[DFT-PBE] cubic GeTi₂O₄ [Fd3̄m, #227]: calculated band gap = 0.0 eV
[GW (G0W0 from PBE)] rhombohedral GeSe [R3m, #160], +1% biaxial strain in the (0001) plane (remark: doubtful: the gap is so narrow that the bands may be crossed or inverted): calculated minimum direct band gap = 0.157 eV; vs measured: unstrained GeSe (orthorhombic layered, Pnma): smallest direct gap 1.21 eV (300 K, photoreflectance)
[DFT-PBEsol] orthorhombic Pb₂HgTe₃ [Imm2, #44] (remark: doubtful): density of states within about 0.2 eV of the Fermi energy = 0.068 states/eV per atom
[DFT-r2SCAN] hexagonal Hf₃Sn₃N₈ [P6̄, #174]: calculated minimum direct band gap = 1.581 eV
[SevenNet-0+D3(BJ) (machine-learned potential)] monoclinic Cu₂ScAlO₄ [C2/m, #12]: atomic volume = 11 Å³/atom
[DFT-PBE] tetragonal HfZrNb₂O₈ [P4̄m2, #115], +1.5% biaxial strain in the (001) plane (remark: doubtful): density of states within about 0.4 eV of the Fermi energy = 0.506 states/eV per atom
[PET-MAD-S 1.6 (machine-learned potential)] tetragonal HgZnTe₂ [P4̄m2, #115]: lowest optical phonon frequency at Γ (imaginary shown as negative) = 36.22 1/cm
[DFT-PBE] tetragonal PdNi₉Al₂ [P4/mmm, #123]: largest on-site spin moment = 0.380 μB
[DFT (LDA)] orthorhombic HfZrMoN₃ [Imm2, #44]: density of states within about 0.2 eV of the Fermi energy = 0.391 states/eV per atom
[PET-OMat-S (machine-learned potential)] tetragonal HfNbN₂ [P4/mmm, #123], -1% uniaxial strain along [100]: atomic volume = 11 Å³/atom
[DFT-r2SCAN] monoclinic VBi₂CrO₆ [C2/c, #15]: magnetic moment per atom = 0.5 Bohr magnetons per atom
[GFN1-xTB (tight binding)] ZrTi3N4 [C2/m], +3% biaxial strain in the (010) plane: atomic volume = 10 Å³/atom
[DFT-PBEsol] orthorhombic TiV₂NbO₈ [Cmmm, #65]: lattice parameter a = 6.513 Å, b-axis length = 6.534 Å, lattice parameter c = 5.868 Å, ρ = 4.928 g/cm3, ⟨d_NN⟩ = 1.943 Å
[HSE06@PBE] monoclinic SnPb₃Se₃Te [Pm, #6] (remark: doubtful: the step to a band edge, which was taken from another method's bands, may not hold here): calculated band gap = 0.5 eV
[vdW-DF-cx] orthorhombic Mo₂S₃Te [Imm2, #44]: calculated band gap = 0.3 eV
[SevenNet-l3i5 (machine-learned potential)] Sc2TaNbO8 [C2]: ΔH_f = -3.0 eV/atom